First-principles data

In2AlP2As(11-20) surface (space group P3m1), 6.2 Å film by PBE0@PBE => calculated bandgap 1.92 eV
Al2GaAs3(100) surface (space group I-4m2), 10.0 Å film by HSE06 => calculated bandgap 1.38 eV
ScVSi2 (space group Pmn2_1) by WC => calculated bandgap 0.00 eV
Ba2BiSbO4Cl2 (space group Amm2) by HSE03 => calculated bandgap 3.89 eV
Hg2Al3InTe8 (space group C2) by PBEsol+D3 => calculated bandgap 0.92 eV
TiVSi4(110) surface (space group F222), 4.0 Å film by PBE => calculated bandgap 0.00 eV
γ-Y2Si2O7(010) surface, 10.8 Å film by HSE06@PBE => calculated bandgap 5.84 eV
Mg2SnBr6 (space group C2/m), two-dimensional crystal, 2 layers by revPBE+D3(BJ) => calculated bandgap 2.88 eV
BaSrO2 (space group P4/mmm) by optB88-vdW => calculated bandgap 2.31 eV
zinc blende CuBr(110) surface, 6.1 Å film by PBEsol+D3(BJ) => calculated bandgap 1.07 eV [experimental value: bulk CuBr (F-43m): band gap = 2.94 eV (298 K)]
BiSbS3 (space group P2_1/m), two-dimensional crystal, 1 layer by r2SCAN => calculated bandgap 1.04 eV
Mg2Si (space group Fm-3m) by LDA => calculated bandgap 0.24 eV [experimental value: band gap = 0.77 eV (extrapolated to 0 K)]
Ge2SnSiO8 (space group P-1) by HSE06@PBE => calculated bandgap 3.28 eV
ZrGeTe4 (space group Cmc2_1) by GLLB-SC => calculated bandgap 0.44 eV [experimental value: band gap = 0.5 eV (photoresponse onset)]
LaCoSi, (100)-oriented film, about 8 Å thick (on the ordered crystal's own axes), with As for the outermost Si by r2SCAN => calculated bandgap 0.00 eV
BiSbSe3 (space group C2/m), two-dimensional crystal, 1 layer by LDA => calculated bandgap 0.74 eV